Simulation summary

At the DFT-r2SCAN level, Fe₃Te₄ in R-3 shows a calculated bandgap of 0.0 eV.
According to DFT-HSE06, SrAu₂BiSb in P2₁/m has a calculated bandgap of 0.0 eV.
According to DFT-HSE06, Mg₂Ni(SeO₃)₂Cl₂ in C2/m has a calculated bandgap of 4.4 eV.
According to r²SCAN+rVV10, (CO₂)(Cl₂) in C2/m has a calculated bandgap of 3.3 eV.
In experiments on SnSe0.75S0.25 (alloy, Pnma), the band gap is 0.94 eV (300 K). At the DFT-HSE06 level, ordered SnSe₀.₇₅S₀.₂₅ in Pm shows a calculated bandgap of 1.0 eV.
According to DFT-HSE06, K₂MgFeCl₆ in C2/m has a calculated bandgap of 3.9 eV.
According to GW (G₀W₀@r²SCAN), Ge₂ON₂ in Cmc2₁ has a calculated bandgap of 5.0 eV.
At the DFT-HSE06 level, C₆H₆N₄ in P2₁/c shows a calculated bandgap of 4.6 eV.